Computed values

Bi2PtCa (space group P4/nmm, no. 129) by r2SCAN+rVV10 → density ρ 10.53 g cm⁻³, energy relative to competing phases 63 meV atom⁻¹, E_coh 3.93 eV/atom, N(E_F) 0.40 per eV per atom
NiSeO4 (space group Cmcm, no. 63) by HSE06 → computed minimum direct energy gap 4.77 eV, computed band gap with SOC 4.35 eV
Mg2BaF6(1 1 2) slab (space group P4/mmm, no. 123) by r2SCAN → surface energy 0.6 J/m2
ZrW2O8 (space group P-3m1) by r2SCAN (remark: relaxed again to a c axis 7% shorter than its try's) → optical permittivity ε_opt 3.72
NbFeO4 (space group C2/m, no. 12) by HSE06 → cell volume per atom 13 Å³/atom; vs experiment: volume = 12.11 Å³/atom (diffraction)
Zr3Sc5N8 (space group R-3m, no. 166), He interstitial defect (He(i)) by r2SCAN → E_bind (single He interstitial) -3.39 eV, effective volume of one added helium atom 5.1 Å3, ΔM_tot of the cell on adding one He atom 0.00 Bohr magnetons
ordered Mg0.8Cd0.2Se (space group P3m1, no. 156) by r2SCAN → shear modulus 17 GPa, modulus of elasticity in tension 45 GPa
Pt18Cr9C (space group I4/mmm, no. 139), NM calculation by r2SCAN → computed band-gap energy 0.0 eV
GaZnMn2 (space group P4/mmm, no. 123) by r2SCAN → mean formation energy of a set of vacancies 1.15 eV
GaBaNaS3 (space group Pnma, no. 62) by r2SCAN+U ΔSCF, scaled to measurement → est. first 4f-to-5d transition energy of Ce(III) in absorption 3.17 eV
La10Sn3Sb3 (space group P-62m) by r2SCAN+rVV10 → net spin moment 0.4 Bohr magnetons per atom
FeBiO3 (space group R-3, no. 148) by r2SCAN+U → formation energy -1.5 eV/atom
Ag2CaSe2 (space group P-3m1, no. 164) by r2SCANh → formation energy -1.0 eV/atom
ThRu3B2 (space group P6/mmm) by r2SCAN → cell volume per atom 14 Å³/atom; vs experiment: volume = 13.54 Å³/atom (diffraction)
PbCuAsS3 (space group Pmn21), (010) surface by r2SCAN+rVV10 (remark: may be polar) → surface energy 0.5 J/m2
KRuP (space group P4/nmm) by r2SCAN → formation energy -0.7 eV/atom
Ag2InAlSe4 (space group I-4) by DD-r2SCANH with spin-orbit coupling → lowest direct band-to-band transition energy minus band gap in DD-r2SCANH 0.00 eV
InAsS3 (space group Cmc21, no. 36) by HSE06+D3 → cell volume per atom 21 Å³/atom
pyrochlore Sn2Gd2O7 by an estimate of Ce³⁺'s light (r2SCAN+U ΔSCF and a learned potential's force constants) → estimated ΔE_Stokes(Ce³⁺) 0.29 eV, estimated FWHM of each of the two Ce³⁺ emission bands at 300 K 234 meV
AgPt4(0001) slab (space group R-3m, no. 166) by RPBE (remark: on the Pt side of (0001), nearest to Pt) → DFT-RPBE H2 dissociation barrier starting from the gas-phase molecule 0.18 eV, DFT-RPBE transition state energy for dissociative chemisorption of H2 0.18 eV
SnK4Cl6 (space group R-3c, no. 167) by r2SCAN+rVV10 → net spin moment 0.0 Bohr magnetons per atom
Sc5Ge3 (space group P63/mcm) by PBEsol → density ρ 4.70 g cm⁻³, N(E_F) 0.59 per eV per atom
CsBi5S8 (space group C2/m) by HSE06 → net spin moment 0.0 Bohr magnetons per atom
PbHgO2 (space group R-3m) by r2SCAN, over all directions → m_e* 0.44 m_0